Compound; Symmetry; Case; Theory; Remark; Result; experiment
niobium diarsenide; No. 12; -; HSEsol; doubtful: the gap is so narrow that the bands may be crossed or inverted; calculated Eg 0.14 eV; band gap 0 eV (a metal, no gap)
Ga2AlSb3; P3m1; -; HSE06@PBE; -; calculated Eg 0.85 eV; -
Na2KCl3 (010); No. 71; 14.8 Å thick; HSE06 hybrid DFT; -; calculated Eg (direct) 6.242 eV; -
Mg4In8Sb3As; Cm; -; DFT (PBEsol); doubtful: the cell and its end members may not have kept one structure; ΔH_mix relative to MgIn2Sb (Cm) and MgIn2As (Cm) 3.750 meV atom⁻¹; -
Pb3Sr2; No. 127; -; DFT (PBE); -; DOS within ~0.2 eV of EF 0.582 states/eV per atom; -
alpha-PdBi2 (010); No. 12; 8.7 Å thick; r2SCAN meta-GGA; doubtful: it includes the strain energy of another functional's geometry; surface formation energy 0.64 J/m^2; -
AlMgB4; No. 71; Hg-on-Al substitution (HgAl), 1 of 4 replaced; AM05; doubtful: it includes the strain energy of another functional's geometry; ΔE_sub 3.34 eV; -
SnPb2S3; Immm; (001) surface, 12.4 Å film; r2SCAN meta-GGA; doubtful: it includes the strain energy of another functional's geometry; surface formation energy 0.28 J/m^2; -
SnAuLi (11-20); No. 194; 9.5 Å thick; DFT (PBE); -; surface formation energy 0.63 J/m^2; -
MgHgSeTe; R3m; (11-20) surface, 11.1 Å film; DFT (PBEsol); -; "average nearest-neighbor distance 2.654 Å; extent of the slab's atomic coordinates along the surface normal 9.876 Å; minimum atomic pair distance r_min 2.525 Å"; -
TiSiGe (110); No. 22; 6.4 Å thick; r2SCAN meta-GGA; -; DOS within ~0.2 eV of EF 0.429 states/eV per atom; -
elemental phosphorus; No. 64; neutral monovacancy (VP), 48-atom simulation cell; r2SCAN meta-GGA; -; DOS within ~0.4 eV of EF 0.094 states/eV per atom; -
Al2YInN4 (11-20); No. 156; 8.5 Å thick; PBE0@PBE; -; E_vac − E_CBM 2.50 eV; -
NiCoSi2 (010); No. 31; 15.4 Å thick; r2SCAN meta-GGA; -; WF 5.00 eV; -
AlGaY2N4 (010); No. 8; 5.2 Å thick; r2SCAN meta-GGA; doubtful: it includes the strain energy of another functional's geometry; surface formation energy 1.08 J/m^2; -
GaAlCu2O4 (11-20); No. 164; 7.4 Å thick; PBE+D3(BJ); -; E_vac − E_VBM 4.85 eV; -
YLiSe2; No. 166; Zr-on-Y substitution (ZrY), 14.3% Zr substitution; r2SCAN meta-GGA; -; "calculated maximum gap around the Fermi energy 1.753 eV; calculated energy separation between the highest filled and lowest empty states 0.000 eV"; -
Li3TlTe3; Pm-3m; -; r2SCAN+rVV10; -; DOS within ~0.4 eV of EF 0.345 states/eV per atom; -
α-trisilicon tetranitride; No. 159; C-on-N substitution (CN) (site 1 of 4), 1 of 16 replaced; mBJ; -; "total spin magnetic moment of the cell 1 μ_B; highest spin moment of any atom 0.410 μ_B"; -
Au2P3; C2/m; Pd substituting for Au (2-fold site), 1 in 12; r2SCAN meta-GGA; -; "lattice parameter a 5.881 Å; lattice constant b 14.53 Å; unit-cell parameter c 4.662 Å; avg. dopant–NN distance (2 neighbors) 2.319 Å; volumetric strain based on volume per atom -1.886 %"; -
ordered Ta0.8Nb0.2C; No. 139; -; SevenNet-l3i5 (machine-learned potential); -; B0 320 GPa; -
ordered Zr0.5Ti0.5Se2; -; sheet; r2SCAN meta-GGA; -; E_vac − E_CBM 5.47 eV; -
Ga2InPAs2; No. 156; Si-on-Ga substitution (SiGa) (next to 1 As and 3 P), 25% Si substitution; r2SCAN meta-GGA; doubtful; "total spin magnetic moment of the cell 0.143 μ_B; highest spin moment of any atom 0.038 μ_B"; -
InAgAu3 (11-20); No. 156; 4.6 Å thick; PET-OMat-S (machine-learned potential); -; surface formation energy 0.63 J/m^2; -
CdI2-type platinum(IV) selenide; -; sheet, 3 layers thick; DFT-LDA; doubtful: it includes the strain energy of another functional's geometry; cleavage energy Ecl 0.46 J/m^2; -
HfVO4; P21; (001) surface, 9.9 Å film; HSE06 hybrid DFT; doubtful: the step to a band edge, which was taken from another method's bands, may not hold here; calculated Eg 2.06 eV; -
ReMoNbS6; No. 8; sheet, layer count 1; PBE+D3(BJ); -; E_vac − E_VBM 5.66 eV; -
VAl; No. 187; -; DFT (PBEsol); -; DOS within ~0.2 eV of EF 0.687 states/eV per atom; -
AlGa3Sb2As2; No. 115; -; DFT (PBEsol); -; "lattice parameter a 4.187 Å; unit-cell parameter c 11.79 Å"; -
Ta2Ti (0001); No. 164; 14.1 Å thick; DFT (PBEsol); -; "average nearest-neighbor distance 2.703 Å; extent of the slab's atomic coordinates along the surface normal 12.43 Å; minimum atomic pair distance r_min 2.553 Å"; -
Al4CuAu; No. 97; -; PET-OMat-S (machine-learned potential); -; elastic stiffness constant C44 14.42 GPa; -
B2 muriate of potash (110); -; 13.6 Å thick; DFT (PBE); -; "average nearest-neighbor distance 3.285 Å; extent of the slab's atomic coordinates along the surface normal 10.86 Å; minimum atomic pair distance r_min 3.255 Å"; -